With DFT-HSE06, we obtain for the Mg-Co-Ga compound MgCoGa in P4/nmm a cell volume per atom of 15.9 Å³/atom. With rev-vdW-DF2, we obtain for ordered Zr<sub>0.75</sub>Ti<sub>0.25</sub>Se<sub>0.5</sub>Te<sub>1.5</sub> in P2/m a cell volume per atom of 28.0 Å³/atom. Calculations on Kr in P6<sub>3</sub>/mmc with r2SCAN+rVV10 yield a cell volume per atom of 43.0 Å³/atom. With PET-OMAD-S+D3(BJ) (machine-learned potential), we obtain for tetragonal zircon BiVO<sub>4</sub> (+2.25% axial strain in the [001] direction) a cell volume per atom of 14.1 Å³/atom. As measured, unstrained BiVO4 (I41/amd) has a volume of 14.63 Å³/atom (diffraction).